First-principles data

- Ga3P2As in P3m1, at 6 GPa: GW (G0W0@PBE) theoretical VBM–CBM gap 1.76 eV
- In₂GaAlO₆ in P6̄m2: GW (G0W0@PBEsol) theoretical VBM–CBM gap 3.46 eV
- Sn₂Si₃C₅ in R3m: PBEsol length of lattice vector a 3.274 Å, c-axis lattice parameter 40.38 Å, ρ 5.072 g/cm³, mean distance to the closest neighbouring atom 1.928 Å, shortest Si nearest-neighbour distance 1.847 Å, largest Si–ligand distance in the first coordination shell 1.983 Å
- orthorhombic La₂Ti₂O₇ in Cmc2₁, under biaxial strain of -0.75% in the (001) plane: rev-vdW-DF2 volume per atom 12.7 Å^3/atom [measured: unstrained La2Ti2O7 (P21): volume = 12.65 Å³/atom (diffraction)]
- Rb₂CrVF₁₀ in Pmc2₁: PBE+U largest single-site spin moment (m_max) 2.020 μB
- SbNi₃ in Pmmn: SCAN (remark: doubtful: it includes the strain energy of another functional's geometry) ΔHf -0.12 eV atom⁻¹ [measured: formation enthalpy = -75.3 kJ/mol (δ)]
- K4AgAuSbAs in Cm, +0.75% biaxial strain in the (001) plane: PBEsol largest Ag–ligand distance in the first coordination shell 2.670 Å, strain along the (001) plane normal -0.643 %
- LiBiSe2 in P4mm: HSE06 (remark: doubtful: the step to a band edge, which was taken from another method's bands, may not hold here) theoretical min. direct gap 0.682 eV
- Y₂Sc₃In₂N₇ in R3m, under biaxial strain of +1% in the (0001) plane: PET-OMat-S+D3(BJ) (machine-learned potential) volume per atom 12.7 Å^3/atom
- Sn2GeSi in Pmm2, -0.75% biaxial strain in the (100) plane: r²SCAN largest Ge–ligand distance in the first coordination shell 2.630 Å, strain along the (100) plane normal 0.411 %
- KScSn₂O₆ in P4/mmm: r²SCAN (remark: doubtful) effective mass of electrons 0.38 m_0
- Ag₂GaAlS₄ in I4̄, under biaxial strain of +1.6% in the (001) plane: r2SCANh+D4 theoretical min. direct gap 2.644 eV
- InGaBi₂ in R3m: HSE03 theoretical VBM–CBM gap 0.00 eV
- Ta2TiSi6 in C222: PBE ΔHf -0.52 eV atom⁻¹
- 2H-ZnSe, under biaxial strain of +2% in the (0001) plane: Stillinger-Weber (force field) minimum optical phonon frequency ω_min at the Γ point (imaginary modes negative) 73.57 cm^-1
- CsPbI₃ in Pm3̄m: PBEsol ρ 4.935 g/cm³, mean distance to the closest neighbouring atom 3.377 Å, length of lattice vector a 6.236 Å, average distance from the Cs site to its 12 nearest neighbors 4.410 Å [measured: a = 6.289 Å (cubic perovskite)]
- YLuSi₂O₇ in C2, uniaxially strained by -1.6% along [001]: TPSS hole effective mass (harmonic mean over directions) 2.267 m_0, strain-induced change in total energy 2.222 meV/atom, uniaxial stress (tension positive) -1.986 GPa
- cubic perovskite CsHgF₃, under biaxial strain of +1.2% in the (001) plane: PBEsol static relative permittivity 16.1
- PdNiSi₂ in P2₁/m, under biaxial strain of -0.75% in the (001) plane: PET-MAD-S 1.6 (machine-learned potential) strain-induced change in total energy 1.146 meV/atom, average in-plane stress (σxx + σyy)/2 (tensile > 0) -1.842 GPa
- CuInSnO₄ in Pmc2₁, 2.5 GPa: MACE-MPA-0 (machine-learned potential) volume per atom 12.1 Å^3/atom
- SnGeS₄ in I4̄, uniaxially strained by +1.6% along [100]: mBJ (remark: doubtful) hole effective mass (harmonic mean over directions) 0.856 m_0
- MgZn₂O₃ in Cm, under biaxial strain of -1.5% in the (001) plane: rigid-ion Morse (force field) strain-induced change in total energy 2.733 meV/atom, average in-plane stress (σxx + σyy)/2 (tensile > 0) -2.496 GPa
- GaAlN₂ in P3m1, under biaxial strain of +2% in the (112̄0) plane: PBE+D3 strain-induced change in total energy 10.06 meV/atom, average in-plane stress (σxx + σyy)/2 (tensile > 0) 7.593 GPa
- GaAl in R3̄m, under biaxial strain of -3% in the (0001) plane: rSCAN (remark: doubtful) average Fermi velocity 15.03 10⁵ m/s
- Nb₅N₆ in P6₃/mcm, under biaxial strain of -1% in the (112̄0) plane: r²SCAN strain-induced change in total energy 4.275 meV/atom, average in-plane stress (σxx + σyy)/2 (tensile > 0) -6.017 GPa
- MoIr3 in Pm-3m: PBE volume per atom 14.6 Å^3/atom [measured: MoIr3 (P63/mmc): volume = 14.29 Å³/atom (diffraction)]
- Pd₃PtGe₂V₂ in Pm: vdW-DF density of states at the Fermi level 0.871 states/eV per atom, spin polarisation in the vicinity of the Fermi level 58.96 %, largest single-site spin moment (m_max) 1.534 μB
- NaCd in Pmmn: WC density of states N(E) averaged over approximately EF ± 0.2 eV 0.390 states/eV per atom
- GaAlAs₂ in P3m1, 0.5 GPa: PBE (V − V0)/V0 -0.768 %
- BiSb₃SeTe₅ in R3m, +1.5% axial strain along [001] at fixed cross-section: PBE+D3(BJ) theoretical VBM–CBM gap 0.20 eV
- AlAg in R3̄m: PBEsol volume per atom 16.2 Å^3/atom
- GeSnS2Se2, sheet: HSE06 theoretical min. direct gap 1.370 eV